{"formula": "Co₄Rh", "sg": "I4/m, tetragonal", "case": "+1% biaxial strain in the (001) plane", "xc": "SevenNet-l3i5 (machine-learned potential)", "remark": "without LO-TO splitting", "highest zone-center phonon frequency [cm⁻¹]": 260}
{"formula": "Mg2Cd3S5", "sg": "R3m", "case": "+1.5% biaxial strain in the (0001) plane, other dimensions held", "xc": "PET-OMAD-S (machine-learned potential)", "energy relative to the unstrained cell [meV/atom]": 4.363, "mean in-plane stress, positive in tension [GPa]": 1.887}
{"formula": "K₂Tl₃InBr₆", "sg": "C2, monoclinic", "xc": "AM05", "theoretical smallest direct gap [eV]": 2.627}
{"formula": "Ti₃Rh", "sg": "Pm3̄n, cubic", "xc": "PBEsol+SOC", "volume [Å³ per atom]": 15.2}
{"formula": "SrBe2P2", "sg": "I4/mmm", "xc": "r2SCAN meta-GGA", "volume [Å³ per atom]": 16.9}
{"formula": "pyrite-type PtSb2", "sg": "Pa-3", "case": "-1.5% biaxial strain in the (001) plane", "xc": "r2SCAN meta-GGA", "remark": "without LO-TO splitting", "highest zone-center phonon frequency [cm⁻¹]": 207, "expt.": "unstrained PtSb2 (Pa-3): highest zone-centre phonon 202 cm⁻¹ (single crystal, 295 K, far-infrared reflectivity)"}
{"formula": "CsClF₆", "sg": "R3̄m, rhombohedral", "xc": "HISS", "remark": "doubtful", "mean electron effective mass [electron masses]": 2.08}
{"formula": "Rb₂Li₂TeSe", "sg": "Imma, orthorhombic", "xc": "DFT (PBEsol)", "transverse speed of sound in a polycrystal [km/s]": 1.804, "elastic Debye temperature [K]": 194.8}
{"formula": "Ru₂Ga₃", "sg": "I4/mmm, tetragonal", "xc": "rev-vdW-DF2", "formation energy [eV per atom]": -0.28}
{"formula": "Sc₂S₃", "sg": "C2/m, monoclinic", "case": "-2.25% uniaxial strain along [010], other dimensions held", "xc": "DFT (PBEsol)", "remark": "doubtful", "mean electronic relative permittivity": 8.711, "long-wavelength refractive index (mean over directions)": 2.951}
{"formula": "In₂S₂Te", "sg": "I4₁md, tetragonal", "xc": "DFT (PBEsol)", "mean electron effective mass [electron masses]": 0.21}
{"formula": "CaCuAl", "sg": "I4/mmm, tetragonal", "xc": "HSE06 hybrid DFT", "density of states within about 0.2 eV of the Fermi level [states/eV per atom]": 0.278}
{"formula": "LiCuO", "sg": "I4/mmm, tetragonal", "xc": "r2SCAN meta-GGA", "lattice constant a [Å]": 8.393, "lattice constant c [Å]": 3.824, "density [g/cm³]": 4.266, "mean distance to the nearest neighbour [Å]": 1.873, "expt.": "a = 8.514, c = 3.809 Å (diffraction)"}
{"formula": "AlPt", "sg": "Pmma", "xc": "r2SCAN meta-GGA", "density of states within about 0.4 eV of the Fermi level [states/eV per atom]": 0.297, "highest zone-centre vibration of the computed cell [cm⁻¹]": 302.4}
{"formula": "WC-type MoP", "xc": "HSE06 hybrid DFT", "density of states within about 0.4 eV of the Fermi level [states/eV per atom]": 0.311}
{"formula": "Cd₄SrO₅", "sg": "I4/m, tetragonal", "xc": "WC", "bulk modulus [GPa]": 139}
{"formula": "In2AlGaP3As", "sg": "Cm", "xc": "HSE06 hybrid DFT", "highest zone-centre vibration of the computed cell [cm⁻¹]": 401.1, "energy of mixing from In2Ga2P3As and In2Al2P3As in the Cmm2 structure [meV/atom]": 0.819}
{"formula": "NiGe", "sg": "P4/nmm, tetragonal", "case": "-3% biaxial strain in the (110) plane", "xc": "PET-MAD-S 1.6 (machine-learned potential)", "volume [Å³ per atom]": 12.5, "expt.": "unstrained NiGe (Pnma): volume 13.40 Å³/atom (diffraction)"}
{"formula": "Li₃LaAs₂", "sg": "P3̄m1, trigonal", "xc": "PET-OMat-S (machine-learned potential)", "lowest optical phonon at the zone centre (negative if imaginary) [cm⁻¹]": 104.2}
{"formula": "CsRbAs₂F₈", "sg": "C2, monoclinic", "xc": "MS0", "formation energy [eV per atom]": -2.41}
{"formula": "Ti₂TaCN₂", "sg": "Imm2, orthorhombic", "xc": "DFT (PBEsol)", "volume [Å³ per atom]": 9.9}
{"formula": "GeSi₅C₆", "sg": "R3, rhombohedral", "xc": "GFN1-xTB (tight binding)", "volume [Å³ per atom]": 11.5}
{"formula": "Ti₄CN₃", "sg": "Cmmm, orthorhombic", "xc": "DFT (PBEsol)", "density of states within about 0.2 eV of the Fermi level [states/eV per atom]": 0.354, "shear modulus (Hill average) [GPa]": 208.4, "Young's modulus (Hill average) [GPa]": 505.4, "Poisson's ratio (Hill average)": 0.213, "longitudinal speed of sound in a polycrystal [km/s]": 10.28, "transverse speed of sound in a polycrystal [km/s]": 6.212}
{"formula": "ordered Sn₀.₆Si₀.₃Ge₀.₁", "sg": "R3m, rhombohedral", "case": "-1% uniaxial strain along [11-20]", "xc": "DFT (PBEsol)", "lowest optical phonon at the zone centre (negative if imaginary) [cm⁻¹]": 29.02}
{"formula": "HfTaSeTe₃", "sg": "P1, triclinic", "xc": "HSE06+D3(BJ)", "density of states within about 0.4 eV of the Fermi level [states/eV per atom]": 0.383}
{"formula": "NiTe", "sg": "R3m", "xc": "r2SCAN+SOC", "density of states within about 0.2 eV of the Fermi level [states/eV per atom]": 0.545}
{"formula": "La₄Se₃SCl₄", "sg": "Pm, monoclinic", "case": "+1.2% biaxial strain in the (001) plane", "xc": "r2SCAN meta-GGA", "remark": "without LO-TO splitting", "highest zone-center phonon frequency [cm⁻¹]": 240}
{"formula": "PdTe₂Se₃", "sg": "Pm, monoclinic", "xc": "HSE06 hybrid DFT", "volume [Å³ per atom]": 25.2}
{"formula": "CaO₃", "sg": "Aea2, orthorhombic", "case": "+1.5% biaxial strain in the (001) plane, other dimensions held", "xc": "DFT (PBEsol)", "lowest optical phonon at the zone centre (negative if imaginary) [cm⁻¹]": 88.77, "mean electronic relative permittivity": 3.238, "long-wavelength refractive index (mean over directions)": 1.800}
{"formula": "Ga7As4Sb3", "sg": "R3m", "case": "at 2 GPa", "xc": "r2SCAN meta-GGA", "change in volume [%]": -3.005}
{"formula": "hexagonal La₂O₃", "case": "+2.4% biaxial strain in the (10-10) plane", "xc": "DFT (PBEsol)", "energy relative to the unstrained cell [meV/atom]": 6.207, "mean in-plane stress, positive in tension [GPa]": 2.642}
{"formula": "In2SnF4", "sg": "I4/mmm", "xc": "HSE06 hybrid DFT", "theoretical band gap [eV]": 1.49}